Simulation summary

In experiments on Ag3RbTe2 (C2/m), the volume is 28.47 Å³/atom (diffraction). We ran r2SCAN meta-GGA on Ag3RbTe2 in P-3m1, No. 164 and found that its volume is 36.6 Å³/atom. When GeSiSnSr2 in Pm, No. 6 is calculated with PBEsol+D3, the volume is 26.2 Å³/atom. When Ca2HfZrP4 in P2/m is calculated with r2SCAN meta-GGA, the volume is 21.1 Å³/atom. We ran r2SCAN meta-GGA on AlGaSb2 in R3m, No. 160 and found that its volume is 29.2 Å³/atom. When Mn2PtW in P4/mmm, No. 123 is calculated with DFT (PBEsol), the volume is 12.9 Å³/atom. When MoN3Y in Cmcm, No. 63 is calculated with mBEEF, the volume is 13.6 Å³/atom. We ran DFT (PBEsol) on HgTa8 in I4/mmm, No. 139 and found that its volume is 17.9 Å³/atom. We ran SevenNet-l3i5 (machine-learned potential) on AlBi2CrO6 in R3, No. 146 and found that its volume is 11.9 Å³/atom. In the lab, AlAs (F-43m) shows a volume of 22.67 Å³/atom (diffraction). We ran PET-OMat-S (machine-learned potential) on AlAs in P42/mnm and found that its volume is 24.7 Å³/atom. Experiment gives unstrained PtV3 (Pm-3n) a volume of 13.89 Å³/atom (diffraction). We ran DFT (PBEsol) on A15 PtV3 (+0.75% uniaxial deformation along [110]) and found that its volume is 13.5 Å³/atom. In experiments on unstrained HfN (Fm-3m), the volume is 11.53 Å³/atom (diffraction). We ran DFT-LDA on rock-salt hafnium mononitride (ε_biax = -1% in the (111) plane) and found that its volume is 11.0 Å³/atom. When ClInS in P3m1, No. 156 is calculated with rev-vdW-DF2, the volume is 28.0 Å³/atom.